Computed values

[r²SCAN] InGa₂AlP₄ (I-42m, #121): lowest optical phonon at the zone centre (negative if imaginary) = 94.67 cm⁻¹
[PET-OMAD-S (machine-learned potential)] Li₂MgIn (Fm-3m, #225): formation energy = -0.26 eV per atom
[GFN1-xTB (tight binding)] GaAl2As3 (C2221) (remark: without LO-TO splitting): highest zone-center phonon frequency = 351 cm⁻¹
[rigid-ion Morse (force field)] MgCoO₂ (P4/mmm, #123) (remark: not the ground state; without LO-TO splitting): highest zone-center phonon frequency = 641 cm⁻¹
[GGA-PBEsol] WPt (Pmma, #51): density of states within about 0.4 eV of the Fermi level = 0.613 states/eV per atom, shear modulus (Hill average) = 165.7 GPa, Young's modulus (Hill average) = 425.5 GPa, highest zone-centre vibration of the computed cell = 189.0 cm⁻¹, Poisson's ratio (Hill average) = 0.284, longitudinal speed of sound in a polycrystal = 5.126 km/s
[GGA-PBEsol] CdSnTe2 (R-3m): volume = 28.9 Å³ per atom
[r²SCAN] Cd₂Be₂S₃Se (R3m, #160), -0.5% strain applied along the [1-100] axis: energy relative to the unstrained cell = 0.110 meV/atom, uniaxial stress, positive in tension = -0.349 GPa
[PBEsol+D3] BaSr₂Sb₂ (P-3m1, #164): formation energy = -1.12 eV per atom
[LDA] CdPb₄S₅ (Immm, #71) (remark: without LO-TO splitting): highest zone-center phonon frequency = 248 cm⁻¹
[v2-sregTM] Ti₃Co₂In₃ (P-62m, #189), cell parameters taken from Zr₃Co₂In₃: calculated band gap = 0.00 eV
[r²SCAN] L10 CoPt (P4/mmm, #123), +1% strain applied along the [001] axis: net magnetic moment = 1.21 μB per atom [experiment: unstrained CoPt (P4/mmm): net moment 1.2 μB/atom]
[r2SCAN+rVV10] CoAlO3 (R-3): volume = 8.5 Å³ per atom
[SevenNet-0 (machine-learned potential)] Ba₄As₂BrI (R-3m, #166): volume = 41.0 Å³ per atom
[HSE] VInSbF₆ (P3, #143): calculated band gap = 2.58 eV
[vdW-DF3-opt1] Ga₂AlN₃ (P3m1, #156), +2% strain applied along the [0001] axis: energy relative to the unstrained cell = 5.041 meV/atom, uniaxial stress, positive in tension = 7.340 GPa
[HSE] SnSi7 (I-42m), -2% biaxial strain in the (001) plane: calculated band gap = 0.79 eV